First-principles data

## trigonal Sn2GeTe3 [#156], temperature: 600, bands: hse06, carriers: electrons, doping: 19
phonons at Γ and the response to a field (r2SCAN+rVV10) results
static permittivity entered in the AMSET transport calculation: 213.1
effective POP energy: 16 meV

## BaGeAs8O12F6 [P2/m]
HSE06 results
net magnetization: 0.0 Bohr magnetons per atom

## θ-Al2O3
HSE06 results
average volume per atom: 9 Å³ per atom
expt.: volume 9.37 Å³/atom (diffraction)

## trigonal TaFeCo4 [#156]
r²SCAN results
net magnetization: 1.5 Bohr magnetons per atom